| Compound | Symmetry | System | Method | Calculated Eg^dir [eV] | experiment |
|---|---|---|---|---|---|
| trigonal lanthanum yttriate (LaYO3) | No. 156 | - | GGA-PBE | 4.439 | - |
| monoclinic ordered Sn0.5Ge0.5S0.5Se0.5 | No. 6 | 2D sheet, 1-layer slab | GGA-PBE | 1.518 | - |
| 4H-tin(IV) sulfide | - | 2D sheet, 1-layer slab | LDA | 1.661 | bulk SnS2 (CdI2 type, P-3m1): smallest direct gap 2.88 eV (single crystal, forbidden direct transitions, optical absorption) |
| cubic lithium iodide (LiI) | No. 225 | (110) facet, 12.8 Å slab | GGA-PBEsol | 3.718 | bulk LiI (rock salt, Fm-3m): band gap 6.1 eV (mostly low-temperature values) |
| rhombohedral ordered HgS0.2Se0.8 | No. 160 | (11-20) facet, 6.5 Å slab | WC | 0.676 | - |
| orthorhombic ordered SnS0.5Se0.5 | No. 26 | 2D sheet, 1-layer slab | PBE0@PBE | 2.399 | - |
| pyrite FeS2 | Pa-3 | - | HSE06 | 1.734 | - |
| BaSiN2 | Cmce | (001) surface, 11.5 Å film | HSE06@PBE | 3.046 | bulk BaSiN2 (Cmce): band gap 4.1 eV (powder, diffuse reflectance) |
| TiSiO4 | Cmmm | - | HSE06 | 2.596 | - |
| rhombohedral BiIn2Sb | No. 160 | (11-20) facet, 9.5 Å slab | HSE06 | 0.825 | - |
| monoclinic ordered Cd0.75Zn0.25S0.25Se0.75 | No. 8 | (010) facet, 4.2 Å slab | GGA-PBEsol | 2.316 | - |
| trigonal CCdSSi | No. 156 | (11-20) facet, 6.7 Å slab | AM05 | 1.252 | - |
| Ta2O5 | Pmmn | (010) surface, 19.5 Å film | HSE06@PBE | 3.931 | bulk Ta2O5 (Amm2): band gap 4.0 eV (powder, diffuse reflectance) |
| ZrSSe | P3m1 | - | LDA | 1.119 | - |
| TiBi2AlO6 | R-3 | (11-20) surface, 11.1 Å film | GGA-PBEsol | 1.052 | - |
| Pb3Se2Te | C2/c | (010) surface, 19.8 Å film | HSE06 | 0.866 | - |
| hexagonal CCaFKO3 | No. 187 | (11-20) facet, 7.6 Å slab | GGA-PBEsol | 3.984 | - |
| rock-salt silver(I) chloride | No. 225 | (110) facet, 15.4 Å slab | HSE06 | 2.462 | bulk AgCl (Fm-3m): smallest direct gap 5.1 eV (roughly, at an unstated temperature, from the absorption edge) |
| BN | Fmm2 | sheet, 2 layers | GLLB-SC | 7.351 | BN (hexagonal (layered), P63/mmc): smallest direct gap 6.42 eV (film, 300 K, photocurrent excitation spectroscopy) |
| SrI2 | Pnma | - | PBE0@PBE | 5.485 | - |
| WSSe | R3m | sheet, 2 layers | rVV10 | 1.095 | WSSe (alloy, P63/mmc): optical gap 1.77 eV (1 layer, micro-photoluminescence peak) |
| alpha-cristobalite silicon dioxide | No. 92 | (100) facet, 5.1 Å slab | HSE06 | 7.469 | bulk SiO2 (P42/mnm): optical gap 8.75 eV (single crystal, 290 K, optical absorption threshold) |
| tetragonal lithium nitride hydride (Li4NH) | No. 88 | (001) facet, 9.8 Å slab | rSCAN | 1.347 | - |
| monoclinic ordered In0.5Ga0.5N | No. 8 | (010) facet, 5.0 Å slab | PBE0@PBE | 2.360 | In0.5Ga0.5N (alloy, wurtzite, P63mc): band gap 1.75 eV (film, 295 K, optical absorption) |